Computed values

| crystal | symmetry | experimental value | functional | formation energy [eV atom⁻¹] |
|---|---|---|---|---|
| B2Fe2Mg3O10Pd | Pbam, #55 | - | r2SCAN+U | -2.29 |
| BiMoO4 | Pna2_1, #33 | - | r2SCAN+U | -1.76 |
| nickel oxide | P6_3/mmc, #194 | NiO (Fm-3m): formation enthalpy -239.7 kJ/mol (298 K, Kubaschewski thermochemical tables) | r2SCAN+U+rVV10 | -1.15 |
| Bi2NaO6V | Cc, #9 | - | r2SCAN+rVV10 | -1.94 |
| BaHf5Sn3 | P4/mmm | - | r²SCAN | -0.31 |
| CrNdS3 | Pnma, #62 | - | r²SCAN | -1.73 |
| Sn2GeO6 | P21212 | - | r2SCAN+rVV10 | -1.93 |
| MnP-type FeAs | Pnma | formation enthalpy -43.51 kJ/mol, or -0.2255 eV/atom (westerveldite, 298.15 K) | r2SCAN+rVV10 | -0.13 |
| CoO6Sc2Zr | R3, #146 | - | r2SCAN+U | -3.32 |
| NaBaP | P63/mmc | - | r²SCAN | -0.93 |
| GaN4Ti3 | P3m1, #156 | - | r²SCAN | -1.58 |
| fluorite-type LaH2 | Fm-3m | formation enthalpy -49.6 kcal/mol (dissociation pressure) | r²SCAN | -0.74 |
| Al3Pt2Si | P4/nmm, #129 | - | r²SCAN | -0.86 |
| B2Ti3 | P4/mbm, #127 | - | r²SCAN | -0.64 |
| AsPZr | Pnma, #62 | - | r2SCAN+rVV10 | -1.06 |
| CrB4 | Pnnm | - | r²SCAN | -0.27 |
| BLaNi | C2/m, #12 | - | r²SCAN | -0.26 |
| Y2Sc3Ni3 | P21/c | - | r²SCAN | -0.33 |
| Pd5Te | C2/m, #12 | - | r²SCAN | -0.21 |
| O5Sr4Zn | Pca2_1, #29 | - | r²SCAN | -2.69 |
| CoSiZn2 | P4_2/mnm, #136 | - | r²SCAN | -0.05 |
| CaHg2O3 | C2, #5 | - | r²SCAN | -1.41 |
| Au2BaCu2Ni2Sn2Zn | Cmmm, #65 | - | r²SCAN | -0.15 |
| Se6SnW2 | P3, #143 | - | r2SCAN+rVV10 | -0.55 |
| Al2TiS4 | P-3m1 | - | r2SCAN+rVV10 | -1.31 |
| In5Si2 | Cmcm, #63 | - | PBEsol | 0.03 |
| AuNbSbTe4 | P3, #143 | - | r2SCAN+rVV10 | -0.21 |
| praseodymium trihydride | Pnma, #62 | - | r²SCAN | -0.61 |
| Nb4Se8Ti | P6_3/mmc, #194 | - | r2SCAN+rVV10 | -1.16 |
| As4Sb2Zn3 | P2_1/c, #14 | - | r²SCAN | -0.18 |
| Mo3N4P | R3m, #160 | - | r2SCAN+rVV10 | -0.57 |
| bismuth phosphate | C2/c, #15 | BiPO4 (monoclinic, P21/c): formation enthalpy -1173 kJ/mol | r²SCAN | -1.61 |